First-principles data

Compound	Space group	System	experiment	Theory	Result
titanium sulfide (TiS2)	P42/mnm	-	TiS2 (C2/m): volume 39.12 Å³/atom (diffraction)	MACE-MPA-0 (machine-learned potential)	volume 19.6 Å3/atom
zirconium iron silicide (Zr3FeSi3)	C2/m	point defect Ge_Si (next to 3 Fe), sublattice concentration 1/18	-	r²SCAN	D(E) averaged from about 0.4 eV below to about 0.4 eV above EF 0.485 states/eV per atom
Y-Zn-Ga compound Y4Zn3Ga	R-3m	neutral point defect V_Y (next to 1 Ga and 7 Zn), periodic cell with 32 atoms	-	r2SCAN+rVV10	D(E) averaged from about 0.4 eV below to about 0.4 eV above EF 0.734 states/eV per atom
Ta-Mo compound Ta2Mo3	I4/mmm	neutral point defect V_Mo (8-fold site), 25-atom supercell, Mo-rich conditions	-	r²SCAN	formation energy E_f 3.43 eV
Sc2HfNiCu2Al3	Amm2	(010) surface, 17.9 Å film	-	GGA-PBEsol	electron work function 3.62 eV
Ta-Pd-Sn compound TaPd11Sn4	Ama2	pair in the far arrangement	-	r2SCAN+D3(BJ)-ATM	calculated energy gap between occupied and unoccupied states 0.000 eV
magnesium palladium oxide (MgPdO3)	R-3	-	-	HSE	hole effective mass (harmonic mean over directions) 3.003 mₑ
Hf3Ge2	P4/mbm	Ru substituting for Hf (6-fold site), 1 in 18	-	OFR2	D(E) averaged from about 0.4 eV below to about 0.4 eV above EF 0.609 states/eV per atom
CuGeNO	Pmc21	(010) surface, 13.5 Å film	-	r²SCAN	ionization potential (IP) 5.63 eV
Sr2ZnTeO6	C2/m	point defect Cl_O (5-fold site), sublattice concentration 1/24	-	GGA-PBEsol	ΔE_sub 2.84 eV
indium aluminum selenide (InAlSe2)	P-1	(010) slab, 10.1 Å slab	-	r²SCAN	calculated band gap 1.47 eV
Sr-Mg-Zn compound Sr4MgZn3	Pmm2	-	-	r2SCAN+SOC	D(E) averaged from about 0.4 eV below to about 0.4 eV above EF 0.846 states/eV per atom